crystal  symmetry  system  functional  remark  result  lab value
In5AlN6  P3m1  neutral In vacancy (site 1 of 5), 36-atom cell, from the pure elements  PW91  doubtful: it includes the strain energy of another functional's geometry  defect formation energy 5.92 eV  -
VMoN$_{2}$(10$\bar{1}$0) slab  No. 164  film 4.9 angstroms in thickness  r2SCAN meta-GGA  doubtful: it includes the strain energy of another functional's geometry  surface energy 2.19 J/m2  -
MgZnO2  Pmc21  -  DFT (PBEsol)  -  volume 11.9 Å³/atom  -
Fe$_{2}$CoNi(100) slab  No. 44  film 4.9 angstroms in thickness  DFT-LDA  -  net moment 1.99 μB/atom  -
CuNiCo4S8  F-43m  -  DFT-LDA  -  density of states within about 0.4 eV of the Fermi level 0.496 states/eV per atom; energy of mixing from CuCo2S4 and NiCo2S4 in the Fd-3m structure 4.455 meV/atom  -
L10 NiZn  -  neutral zinc-on-nickel antisite (Zn$_{\mathrm{Ni}}$), 32-atom host supercell  DFT (PBEsol)  -  density of states within about 0.4 eV of the Fermi level 0.381 states/eV per atom  -
carbon  No. 166  2D sheet, 1L  DFT (PBEsol)  -  work function 4.58 eV  C (graphene monolayer, P63/mmc): work function 4.4 eV (monolayer, UPS)
SnSi2O6  C2  -  PBE0@PBE  -  calculated band gap 6.05 eV  -
Mo  Im-3m  (001) surface, 7.9 Å film  DFT-LDA  doubtful: it includes the strain energy of another functional's geometry  surface energy 3.80 J/m2  Mo (Im-3m): mean surface energy 1.96 J/m² (solid at melting point)
FeCoPd  Imm2  -  r2SCAN meta-GGA  -  density of states within about 0.4 eV of the Fermi level 0.823 states/eV per atom; spin polarisation near the Fermi level -69.61 %; largest spin moment on one atom 3.023 μB  -
CdHgSTe  R3m  (11-20) surface, 8.7 Å film  DFT (PBE)  doubtful: it includes the strain energy of another functional's geometry  surface energy 0.09 J/m2  -
CoCuGeSi(010) slab  No. 31  film 11.3 angstroms in thickness  WC  -  work function 4.76 eV  -
Re$_{3}$MoS$_{5}$Se$_{3}$  No. 6  -  PBE+D3(BJ)  -  density of states within about 0.4 eV of the Fermi level 0.364 states/eV per atom  -
VCoSi  No. 62  -  r2SCAN meta-GGA  doubtful: it includes the strain energy of another functional's geometry  energy of formation -0.55 eV/atom  -
millerite (nickel sulphide)  No. 160  (11$\bar{2}$0) slab, film 14.1 angstroms in thickness  DFT (PBEsol)  -  surface energy 0.80 J/m2  -
In$_{5}$GaAs$_{3}$P$_{3}$  No. 6  -  PBEsol+D3(BJ)  doubtful: the gap is so narrow that the bands may be inverted  mean electron mass 0.02 m_e  -